DFT results

formula & symmetry & theory & remark & mean atomic volume [Å³/atom] & measured \\
\hline
tetragonal O & I4/mmm, #139 & rev-vdW-DF2 & - & 10.7 & - \\
BiSe2 & C2/m & rev-vdW-DF2 & - & 27.7 & - \\
rhombohedral O8Sr3V2 & R-3m, #166 & HSE06 & - & 14.2 & volume 14.10 Å³/atom (diffraction) \\
tetragonal PtSrTl6 & P4/mmm, #123 & MACE-MPA-0 (machine-learned potential) & doubtful: it relaxed to a cell whose proportions differ from the given one's by over 8% & 31.3 & - \\